compound  space group  theory  calculated direct band gap [eV]  bandgap calculated with spin–orbit coupling (SOC) [eV]  experiment
Zn3P2S8  P-3m1  HSE06  2.98  2.95  Zn3P2S8 (P-4n2): band gap = 3.12 eV (optical)